Calculated properties

Task: estimate the GGA-PBEsol result for TiTaC (R3m) (remark: without LO-TO splitting).
Answer: top optical phonon 691 cm-1

Task: estimate the AM05 result for tetragonal TiMo2Al (P4/mmm).
Answer: volume 15.4 Å³/atom

Task: estimate the GGA-PBEsol result for tetragonal ordered WGe0.5Si1.5 (P4mm).
Answer: lowest optical phonon at the zone centre (negative if imaginary) 131.8 cm⁻¹, resistivity from phonons at 300 K (in the basal plane) 15.69 μΩ cm, resistivity from phonons at 300 K (along c) 10.09 μΩ cm, electron-phonon coupling constant λ 0.099 and electrons' mean free path at 300 K 35.53 nm

Experiment gives unstrained ZnO (zincite, P63mc) an electron mobility of 200 cm²/(V s) (lattice mobility).
Q: What does PBEsol on HSE06 bands + spin-orbit coupling give for ZnO (F-43m) (-2% biaxial strain in the (001) plane)?
A: The electron mobility at 300 K (mean over directions) is 299.0 cm²/(V s), the electron mobility at 300 K (in the strained plane, on average) is 297.8 cm²/(V s) and the electron mobility at 300 K (normal to the strained plane) is 301.4 cm²/(V s).

Q: What does GGA-PBEsol give for AgAl (I41/amd)?
A: The elastic constant C13 is 76.11 GPa, the elastic constant C33 is 162.7 GPa, the elastic constant C44 is 8.36 GPa, the Poisson's ratio (Hill average) is 0.436, the longitudinal speed of sound in a polycrystal is 4.188 km/s and the transverse speed of sound in a polycrystal is 1.412 km/s.

Measurements on SnAs (Fm-3m) find a = 5.7 Å (rock salt).
Q: What does GGA-PBEsol give for rock-salt tin monoarsenide (Fm-3m)?
A: The lattice constant a is 5.712 Å, the density is 6.900 g/cm³, the mean distance to the nearest neighbour is 2.856 Å, the shortest distance from Sn to its first shell of neighbours is 2.856 Å and the longest distance from Sn to its first shell of neighbours is 2.856 Å.

Task: estimate the PET-OMat-S (machine-learned potential) result for Al2AsSb (P-4m2) (+1.2% uniaxial strain along [001]).
Answer: mean lattice thermal conductivity at 300 K 37.34 W/(m K), lattice thermal conductivity across the c axis at 300 K 39.11 W/(m K), lattice thermal conductivity along the c axis at 300 K 33.80 W/(m K) and mean lattice thermal conductivity at 300 K with a single isotope of each element 37.99 W/(m K)

Task: estimate the MACE-MPA-0 (machine-learned potential) result for tetragonal GaB2N2P (I-4m2).
Answer: elastic constant C44 122.4 GPa, Poisson's ratio (Hill average) 0.271, Vickers hardness (empirical estimate) 13.70 GPa, longitudinal speed of sound in a polycrystal 8.161 km/s, transverse speed of sound in a polycrystal 4.571 km/s and elastic Debye temperature 713.2 K

In experiments on AgCd (β', CsCl type, Pm-3m) at ambient pressure, a = 3.33 Å (298 K).
Q: What does GGA-PBEsol give for beta′-AgCd (at a pressure of 1.5 GPa)?
A: The lattice constant a is 3.291 Å, the density is 10.27 g/cm³, the mean distance to the nearest neighbour is 2.850 Å, the shortest distance from Ag to its first shell of neighbours is 2.850 Å, the longest distance from Ag to its first shell of neighbours is 2.850 Å and the change in volume is -1.474 %.

Q: What does GGA-PBEsol give for cubic ordered BeTe0.75S0.25 (P-43m)?
A: The bulk modulus is 67 GPa.

Q: What does r²SCAN give for WVC2 (P-6m2)?
A: The lowest optical phonon at the zone centre (negative if imaginary) is 190.0 cm⁻¹, the resistivity from phonons at 300 K (in the basal plane) is 52.52 μΩ cm, the resistivity from phonons at 300 K (along c) is 160.8 μΩ cm, the electron-phonon coupling constant λ is 1.084 and the electrons' mean free path at 300 K is 2.056 nm.

Task: estimate the GGA-PBEsol result for ZrVGe2 (P4/mmm).
Answer: net moment 0.12 μB/atom

Task: estimate the PET-OMAD-S (machine-learned potential) result for rhombohedral ordered AlP0.75As0.25 (R3m).
Answer: volume 21.0 Å³/atom

In the lab, MgO (magnesia, Fm-3m) at ambient pressure shows a band gap of 7.8 eV.
Q: What does HSE06@PBE give for MgO (magnesium monoxide) (at a pressure of 1.5 GPa)?
A: The calculated smallest direct gap is 6.567 eV.

Task: estimate the GGA-PBEsol result for cubic TaV (Pm-3m).
Answer: volume 15.4 Å³/atom

Q: What does GGA-PBEsol give for tetragonal RbInTe2 (I4/mcm)?
A: The hole mass (harmonic mean over directions) is 0.677 m_e, the shear modulus (Hill average) is 10.66 GPa, the Young's modulus (Hill average) is 26.69 GPa, the elastic constant C11 is 30.57 GPa and the elastic constant C12 is 10.58 GPa.

In experiments on AgGaO2 (R-3m), a = 2.989, c = 18.523 Å (3-layer polytype, powder XRD).
Task: estimate the GGA-PBEsol result for delafossite silver gallate (R-3m).
Answer: density 7.293 g/cm³, mean distance to the nearest neighbour 2.018 Å, lattice constant a 2.988 Å, lattice constant c 18.52 Å and mean distance from the Ag site to its 2 nearest neighbours 2.078 Å

When AgInTe2 (I-42d) is measured, the smallest direct gap is 1.12 eV (300 K, absorption).
Q: What does r²SCAN give for silver indium ditelluride chalcopyrite?
A: The calculated smallest direct gap is 0.552 eV.

Task: estimate the GGA-PBEsol result for α-yttrium dicarbide (-1% strain applied along the [001] axis).
Answer: mean transverse strain 0.092 %

Q: What does r²SCAN give for δ-Al3Ni2 (P-3m1)?
A: The resistivity times mean free path, ρλ (along c) is 21.01 10⁻¹⁶ Ω m².

Q: What does vdW-DF2 give for tetragonal ordered Zn0.5Cd0.5Se (P-4m2)?
A: The energy of mixing from ZnSe and CdSe in the F-43m structure is 11.34 meV/atom.

Experimentally, LaScO3 (Pnma) has a band gap of 6.0 eV (onset of optical conductivity).
Task: estimate the rev-vdW-DF2 result for LaScO3 (P-6m2).
Answer: calculated band gap 1.47 eV

Task: estimate the GGA-PBEsol result for NaI (Fm-3m).
Answer: mean electron mass 0.26 m_e

Q: What does GGA-PBEsol give for tetragonal ordered Zr0.5Hf0.5O2 (I41/a)?
A: The density is 8.438 g/cm³, the mean distance to the nearest neighbour is 2.060 Å, the lattice constant a is 5.048 Å, the lattice constant c is 10.31 Å and the mean distance from the Hf site to its 4 nearest neighbours is 2.056 Å.